Computed values

Within DFT (PBEsol), Na6Se5O (space group P3) is found to have a formation energy of -0.84 eV/atom.
Ti2Sn (space group P63/mmc) was studied in DFT (PBE) (remark: doubtful), where its density of states within about 0.2 eV of the Fermi level equals 0.604 states/eV per atom.
Within DFT (PBEsol), GeTi3O8 (space group P312) (-4.5% uniaxial strain along [0001]) is found to have a lattice constant a of 5.889 Å, a lattice constant c of 18.20 Å, a density of 2.092 g/cm³, a mean distance to the nearest neighbour of 1.766 Å, a shortest distance from Ge to its first shell of neighbours of 1.727 Å and a longest distance from Ge to its first shell of neighbours of 1.741 Å.
InAlN2 (space group R-3m) (on the lattice of ScAlN2) was studied in DFT (PBEsol), where its bulk modulus equals 284 GPa.
Within BLYP, Ni<sub>2</sub>H (space group No. 166) is found to have a density of states within about 0.2 eV of the Fermi level of 1.146 states/eV per atom, a mean Fermi velocity of 2.146 10⁵ m/s, a spin polarisation near the Fermi level of -49.62 % and a largest spin moment on one atom of 0.189 μB.
Within DFT-LDA, InGa3Se4 (space group P3m1) is found to have a formation energy of -0.53 eV/atom.
Na<sub>4</sub>CrFe<sub>3</sub>O<sub>8</sub> (space group No. 2) was studied in PBE+U, where its magnetic moment equals 0.12 μB/atom.
Zr<sub>5</sub>Sn<sub>3</sub> (space group No. 193) was studied in PW91, where its density of states within about 0.4 eV of the Fermi level equals 0.670 states/eV per atom.
When EuIn2As2 (P63/mmc) is measured, the saturation moment per atom is 1.4 μB (hexagonal, single crystal, in a saturating field, 5 K, SQUID magnetisation). EuIn<sub>2</sub>As<sub>2</sub> (space group No. 194) was studied in DFT (PBEsol), where its magnetic moment equals 1.40 μB/atom.
Zn<sub>4</sub>SSe<sub>2</sub>Te (space group No. 8) was studied in BLYP, where its volume equals 25.6 Å³/atom.
Experimentally, unstrained La2CuO4 (Cmce) has a volume of 13.63 Å³/atom (diffraction). T-La2CuO4 (space group I4/mmm) (-1% uniaxial strain along [001]) was studied in PET-MAD-S 1.6 (machine-learned potential), where its volume equals 13.3 Å³/atom.
Within DFT (PBE), Ho<sub>5</sub>Fe<sub>3</sub>Al<sub>2</sub> (space group No. 199) is found to have a lattice constant a of 9.377 Å.
Within DFT (PBEsol), RbPbI<sub>2</sub>Br (space group No. 47) (structure relaxed from Pmmm at 1.5 GPa) is found to have a volume of 39.7 Å³/atom.
Sc2InGaO6 (space group P-3m1) (+3% uniaxial strain along [11-20]) was studied in DFT (PBE), where its mean transverse strain equals -1.254 %.
Within PET-OMat-S (machine-learned potential), W3Nb3Co7 (space group R3m) is found to have an elastic constant C44 of 84.26 GPa, a Poisson's ratio (Hill average) of 0.296, a longitudinal speed of sound in a polycrystal of 5.527 km/s, a transverse speed of sound in a polycrystal of 2.974 km/s and an elastic Debye temperature of 417.7 K.
Within DFT (PBE), CdSeO<sub>3</sub> (space group No. 62) (under +3.38% shear between [010] and [100]) is found to have a computed band gap of 2.95 eV.
InAl<sub>5</sub>N<sub>6</sub> (space group No. 8) was studied in DFT (PBEsol), where its electron effective mass equals 0.28 m_e.
Experimentally, FeCu (alloy, Fm-3m) has a saturation moment per atom of 1.162 μB (0 K, saturation magnetization). FeCu (space group No. 141) was studied in DFT (PBE), where its magnetic moment equals 1.22 μB/atom.
FePtPdNi (space group No. 10) ([100] axis strained uniaxially by +3%) was studied in r2SCAN+rVV10, where its density of states within about 0.2 eV of the Fermi level equals 0.793 states/eV per atom, its mean Fermi velocity equals 3.670 10⁵ m/s, its spin polarisation near the Fermi level equals -59.05 % and its largest spin moment on one atom equals 3.296 μB.
Cs<sub>2</sub>InCuO<sub>2</sub> (space group No. 12) (lattice parameters set to Cs<sub>2</sub>AgCuO<sub>2</sub> values) was studied in DFT (PBEsol), where its computed band gap equals 0.00 eV.
When CaWO4 (I41/a) at ambient pressure is measured, the volume is 13.02 Å³/atom (298 K, diffraction). scheelite-type CaWO<sub>4</sub> (under 6 GPa pressure) was studied in r2SCAN+rVV10, where its volume equals 12.0 Å³/atom.
Within r2SCAN meta-GGA, KClF<sub>2</sub> (space group No. 166) is found to have a computed band gap of 3.79 eV.
Sc<sub>5</sub>AlN<sub>6</sub> (space group No. 12) (biaxially strained by +1% in the (001) plane) was studied in DFT (PBEsol) (remark: doubtful: the gap is so narrow that the bands may be crossed or inverted), where its computed smallest direct gap equals 0.329 eV.
ScNbO<sub>4</sub> (space group No. 65) (biaxially strained by -2.4% in the (010) plane) was studied in DFT (PBEsol), where its electron effective mass equals 0.81 m_e.
AlBN<sub>2</sub> (space group No. 12) was studied in DFT-LDA (remark: doubtful: it includes the strain energy of another functional's geometry), where its formation energy equals -1.06 eV/atom.
Within DFT (PBEsol), ordered Ge<sub>0.5</sub>Si<sub>0.5</sub>C (space group No. 160) is found to have a volume of 11.1 Å³/atom.
NbZrV<sub>2</sub>Si<sub>4</sub> (space group No. 25) was studied in DFT (PBEsol), where its volume equals 14.8 Å³/atom.
Within PET-MAD-S 1.6 (machine-learned potential), TiPtSi (space group No. 62) (biaxially strained by -4.5% in the (001) plane) (remark: without LO-TO splitting) is found to have a highest zone-center phonon of 458 cm-1.
Within DFT (PBE), InFeO<sub>3</sub> (space group No. 155) ([0001] axis strained uniaxially by -1.5%) is found to have a largest spin moment on one atom of 3.812 μB, an energy relative to the unstrained cell of 1.449 meV/atom and a uniaxial stress, positive in tension of -2.424 GPa.
Within PBE+U, ordered Sn<sub>0.5</sub>Si<sub>0.5</sub>O<sub>2</sub> (space group No. 5) is found to have a volume of 17.6 Å³/atom.
Within DFT (PBE), W<sub>2</sub>IrAg (space group No. 25) (under 12 GPa pressure) is found to have a lattice constant a of 2.747 Å, a lattice constant b of 4.478 Å, a lattice constant c of 4.892 Å, a density of 18.43 g/cm³, a mean distance to the nearest neighbour of 2.746 Å and a shortest distance from Ir to its first shell of neighbours of 2.746 Å.
Within PBE+D3(BJ), GeHg<sub>2</sub>SnO<sub>5</sub> (space group No. 156) (under 1.5 GPa pressure) is found to have a volume of 14.3 Å³/atom.